First-principles data

With DFT-r2SCAN, we obtain for CaY5Al4 (P4/mmm) a principal component of the electric field gradient at the calcium site of -1.25 ×10²¹ V/m², an asymmetry parameter of the electric field gradient at Ca of 0.00, a magnitude of e²qQ/h at the Ca site of 1.23 MHz and a Ca NQR frequency ν_NQR (highest line) of 0.264 MHz.
With DFT-r2SCAN, we obtain for Ga5Sn (Cmmm) a Sn 5p orbital occupancy per atom of 2.2 and a mean energy of the filled tin 5p states measured from the Fermi level of -3.70 eV.
With DFT-HSE06, we obtain for CsVP2O7 (P21/c) a calculated smallest valence-to-conduction band separation at the same k-point of 3.03 eV.
With DFT-r2SCAN, we obtain for MnAsTe (P21/c) an atomic volume of 24 A^3/atom.
Experiment gives Th(SO4)(TeO3) (P21/c) a volume of 13.85 Å³/atom (100 K, diffraction). Calculations on Th(SO4)(TeO3) (P21/c) with r2SCAN+rVV10 yield an atomic volume of 14 A^3/atom.
Calculations on C20H20N4O18Tb2 (P-1) with r2SCAN+rVV10 yield an electron DOS mass mde of 17 m_e, an effective density of states for electrons at T = 300 K of 1.7e+21 per cm³, a splitting between the lowest and second-lowest conduction bands of 0.41 eV, an effective mass of a hole (m*h) of 17 m_e, a mh* (∥ layers) of 13 m_e and a mdh* of 9.5 m_e.
With DFT-r2SCAN, we obtain for Ru-99 Mossbauer data on YRuSi2 (Pnma) a ruthenium isomer shift referenced to metallic ruthenium of -0.31 mm/s, a Mössbauer quadrupole coupling of ruthenium of 0.25 mm/s, a principal component of the electric field gradient at the ruthenium site of 3.26 ×10²¹ V/m² and an asymmetry parameter of the electric field gradient at Ru of 0.86.
Calculations on NpMo2O6 (P42/mnm) with r2SCAN+U yield an absolute value of the spin moment μS at the Np site (SOC included) of 2.16 μ_B, an absolute value of the spin moment μS at the Mo site (SOC included) of 1.41 μ_B and a total spin magnetization with SOC of 6.89 μB per formula unit.
Calculations on Ti4C2AsS (P-6m2) with DFT-r2SCAN yield an imaginary dielectric function ε2 (interband only) at 0.5 eV of 46, an imaginary dielectric function ε2 (interband only) at 0.75 eV of 35, an imaginary dielectric function ε2 (interband only) at 1 eV of 31, an imaginary dielectric function ε2 (interband only) at 1.25 eV of 27, an imaginary dielectric function ε2 (interband only) at 1.5 eV of 21 and an imaginary dielectric function ε2 (interband only) at 2 eV of 19.
Calculations on BaZnAm2O5 (I4/mcm) with DFT-r2SCAN yield a Ba 5p orbital occupancy per atom of 5.9, an occupied Ba 5p band centre relative to the VBM of -12.63 eV, a Zn 3d orbital occupancy per atom of 9.9, an occupied Zn 3d band centre relative to the VBM of -6.69 eV, an Am 6d orbital occupancy per atom of 1.2 and an occupied Am 6d band centre relative to the VBM of -4.19 eV.
Calculations on NaTaSb2O8 (Cmmm) with r2SCAN shifted to the HSE06 gap yield a refractive index at 589 nm for light polarized along a of 2.11, a refractive index along the b axis at 589 nm of 1.93 and a n (E ∥ c, λ = 589 nm) of 2.07.
Calculations on Ni3Rh2Pt3 (Immm) with DFT-r2SCAN yield an atomic volume of 13 A^3/atom.
Calculations on ordered SrSn0.5Ge0.5Se2 (P2/m) with r2SCAN+rVV10 yield a shear modulus G of 30.6 GPa, a modulus of elasticity of 76.8 GPa, a Poisson coefficient of 0.25, a crystal density of 5.10 g/cm3, a bulk modulus under hydrostatic loading of 52.1 GPa and a universal elastic anisotropy (AU) of 1.5.
Calculations on Zr5Au4Al (P4/mmm) with DFT-r2SCAN yield a Zr 4d orbital occupancy per atom of 3.2, a mean energy of the filled zirconium 4d states measured from the Fermi level of -2.00 eV, an Au 5d orbital occupancy per atom of 9.5, a mean energy of the filled gold 5d states measured from the Fermi level of -5.13 eV, an Al 3p orbital occupancy per atom of 2.3 and a mean energy of the filled aluminum 3p states measured from the Fermi level of -2.59 eV.
Calculations on MnOF (Imma) with r2SCAN+U yield a ΔE_hull of 36 meV/atom and a crystal density of 3.99 g/cm3.
Calculations on RhSb3S8 (R-3m) with DFT-HSE06 yield a calculated Eg^SOC of 0.00 eV.